First-principles data

C16 NiZr2 in I4/mcm, tetragonal by HSE06+D3 (remark: from a calculation that gave no moduli) => elastic stiffness coefficient c11 181 GPa, elastic stiffness coefficient c12 160 GPa, elastic stiffness coefficient c13 89.9 GPa, elastic stiffness coefficient c33 190 GPa, elastic stiffness coefficient c44 26.8 GPa, elastic stiffness coefficient c66 -5.5 GPa [experiment: C11 154.77 GPa (single crystal, 293 K), C12 128.2 GPa (single crystal, 293 K), C13 85.7 GPa (single crystal, 293 K), C33 144.8 GPa (single crystal, 293 K), C44 23.99 GPa (single crystal, 293 K), C66 9.66 GPa (single crystal, 293 K)]
rhombohedral manganese bismuth telluride (Bi2MnTe4) in R-3m, rhombohedral by B3LYP (remark: it relaxed far from the starting structure; from a calculation that gave no moduli) => elastic stiffness coefficient c11 40.3 GPa, elastic stiffness coefficient c12 15.7 GPa, elastic stiffness coefficient c13 0.0 GPa, elastic stiffness coefficient c33 0.1 GPa, elastic stiffness coefficient c44 0.1 GPa, elastic stiffness coefficient c66 12.3 GPa
orthorhombic BRe3 in Cmcm, orthorhombic by HSEsol (remark: from a calculation that gave no moduli) => elastic stiffness coefficient c11 663 GPa, elastic stiffness coefficient c12 307 GPa, elastic stiffness coefficient c13 315 GPa, elastic stiffness coefficient c33 635 GPa, elastic stiffness coefficient c44 -35.6 GPa, elastic stiffness coefficient c66 269 GPa
gray arsenic in R-3m, rhombohedral by revPBE (remark: it relaxed far from the starting structure; from a calculation that gave no moduli) => elastic stiffness coefficient c11 61.9 GPa, elastic stiffness coefficient c12 10.8 GPa, elastic stiffness coefficient c13 0.0 GPa, elastic stiffness coefficient c33 -0.1 GPa, elastic stiffness coefficient c44 0.2 GPa, elastic stiffness coefficient c66 25.5 GPa [experiment: C11 130 GPa (trigonal, single crystal, 298 K), C12 30.3 GPa (trigonal, single crystal, 298 K), C13 62.3 GPa (α-As), C33 59.1 GPa (α-As), C44 22.5 GPa (single crystal, ultrasonic pulse echo), C66 50 GPa (single crystal, ultrasonic pulse echo)]